First-principles data

CoFeB (space group Fmmm, No. 69), (110) surface plane, d_slab = 7.1 Å
functional: GGA-PBE
net spin moment: 1.06 Bohr magnetons per atom

ilmenite-type TiCoO3, (0001) surface plane, d_slab = 4.6 Å
functional: GGA-PBEsol
D(E) averaged from about 0.2 eV below to about 0.2 eV above EF: 0.429 states/eV per atom
spin polarisation of the electronic states near the Fermi level: -100 %
largest local magnetic moment (spin contribution): 2.241 Bohr magnetons

beta-InSe (space group P6_3/mmc, No. 194), two-dimensional crystal, 2 layers thick
functional: HSEsol
EA: 4.41 eV
experiment: InSe (layered, R3m): electron affinity = 4.45 eV (few layers)

eta2-CuAl, In_Al (next to 5 Al and 6 Cu), 1 in every 15 substituted
functional: PET-OMat-S (machine-learned potential)
energy of substitution: 0.62 eV

Cd2SrBa (space group Fm-3m, No. 225)
functional: LDA (VWN)
D(E) averaged from about 0.4 eV below to about 0.4 eV above EF: 0.809 states/eV per atom

Al3PAs2 (space group Imm2, No. 44), C_P, 1 in every 5 substituted
functional: DFT-LDA
energy of substitution: 2.33 eV

MoWSeTe3 (space group Pm, No. 6)
functional: rev-vdW-DF2
ΔHf: -0.26 eV/atom

Li15Si4 (space group I-43d, No. 220), neutral V_Si, supercell of 38 atoms, under lithium-rich conditions
functional: PBE+D4
remark: doubtful: it includes the strain energy of another functional's geometry
ΔEf: -0.05 eV

PtSnSe4 (space group P-3m1, No. 164), Zr_Sn, 1 in every 4 substituted
functional: optB88-vdW
D(E) averaged from about 0.4 eV below to about 0.4 eV above EF: 0.258 states/eV per atom

CdO (space group Fm-3m), (001) surface, 12.0 Å film
functional: GGA-PBE
remark: doubtful
work function Φ: 4.93 eV

NiSi, film, in (001) orientation,, thickness ≈ 11 Å
functional: DFT-LDA
D(E) averaged from about 0.2 eV below to about 0.2 eV above EF: 0.393 states/eV per atom

Al3Ga3As2PSb3 (space group P31m, No. 157), (10-10) surface plane, d_slab = 6.3 Å
functional: GGA-PBE
γ_surf: 0.49 J/m2

W2SSe3 (space group P3m1, No. 156), neutral Se_S, 24 atoms per supercell
functional: HSE06@PBE
calculated widest band gap in the vicinity of the Fermi level: 1.265 eV
calculated electronic gap between occupied and empty levels: 1.265 eV

LiNCO (space group Cm, No. 8)
functional: GGA-PBEsol
remark: doubtful
hole conductivity effective mass (directional harmonic mean): 2.180 m₀

L11 CuNi (space group R-3m, No. 166), (10-10) surface plane, d_slab = 5.7 Å
functional: r2SCAN meta-GGA
work function Φ: 4.80 eV

Al2CuRu (space group P4/mmm, No. 123), (110) surface plane, d_slab = 8.6 Å
functional: GGA-PBEsol
D(E) averaged from about 0.2 eV below to about 0.2 eV above EF: 0.393 states/eV per atom

Al2V3TiC2 (space group P3m1, No. 156), Ga_Al (next to 6 Al and 6 V), 1 in every 8 substituted
functional: AM05
D(E) averaged from about 0.4 eV below to about 0.4 eV above EF: 0.510 states/eV per atom

ZrO2 (space group Pca2_1, No. 29), (100) surface plane, d_slab = 10.5 Å
functional: r2SCAN0
ionization potential: 9.04 eV

HgCd3Te4 (space group Cm, No. 8), (010) surface plane, d_slab = 11.5 Å
functional: GGA-PBEsol
ionization potential: 5.24 eV

HfSiS (space group P4/nmm), neutral Si interstitial, under -1% of biaxial strain in the (001) plane, 24-atom cell, from the pure elements
functional: GGA-PBEsol
ΔEf: 5.51 eV

CdMg2As2 (space group P-4m2, No. 115)
functional: MACE-MPA-0 (machine-learned potential)
ΔHf: -0.37 eV/atom

AlIn2AsSb2 (space group P3m1, No. 156), (11-20) surface plane, d_slab = 6.7 Å
functional: GGA-PBE
mean nearest-neighbour distance: 2.686 Å
film thickness (nucleus to nucleus): 5.305 Å
shortest interatomic contact: 2.497 Å

VNbO4 (space group I-4m2), (100) surface, 3.9 Å film
functional: MACE-MPA-0 (machine-learned potential)
γ_surf: 0.60 J/m2

TiMoN2 (space group P-6)
functional: r2SCAN meta-GGA
D(E) averaged from about 0.4 eV below to about 0.4 eV above EF: 0.289 states/eV per atom